First-principles data

When HgMgS2 (P-4m2) is calculated with PBEsol, the atomic volume is 23.9 Å^3/atom.
We ran PBEsol on AgZr (P-3m1) and found that its atomic volume is 19.3 Å^3/atom. When AgZr (P4/nmm) is measured, the volume is 19.85 Å³/atom (diffraction).
We ran BEEF-vdW on Sn2SiGe2 (R3m) and found that its atomic volume is 28.4 Å^3/atom.
We ran LDA on InGaTe2 (I4/mcm) (-1.5% uniaxial strain along [100]) and found that its atomic volume is 27.9 Å^3/atom.
When Be3SeTe3Zn (Pm) ((100) in-plane biaxial strain of -1%) is calculated with PBEsol, the atomic volume is 21.8 Å^3/atom.
When CIrV2 (R3m) (-0.5% strain applied along the [11-20] axis) is calculated with PET-OMat-S (machine-learned potential), the atomic volume is 11.6 Å^3/atom.
We ran PBEsol on GaZn3 (R-3m) and found that its atomic volume is 15.0 Å^3/atom.
We ran PBEsol on As2BaGeO8 (C2/m) ((001) in-plane biaxial strain of -0.5%) and found that its atomic volume is 13.8 Å^3/atom.
We ran HSE06 on ZnCN2 (I-42d) (at 2 GPa) and found that its atomic volume is 13.0 Å^3/atom. Experiment gives ZnCN2 (I-42d) at ambient pressure a volume of 13.16 Å³/atom (293 K, diffraction).
When Cd5STe4 (R3m) (+1.6% strain applied along the [1-100] axis) is calculated with Stillinger-Weber (force field), the atomic volume is 32.2 Å^3/atom.
We ran AM05 on Ag4BaCaS4 (C2/m) and found that its atomic volume is 21.6 Å^3/atom.
We ran HSE06 on Cs2NaAsCl6 (Fm-3m) and found that its atomic volume is 29.9 Å^3/atom.